crystal, theory, calculated least direct gap [eV], expt.
α-Cr2O3, vdW-DF-cx, 1.54, "Cr2O3 (corundum, R-3c): smallest direct gap = 3.2 eV (film, 300 K, UV-Vis-IR absorption)"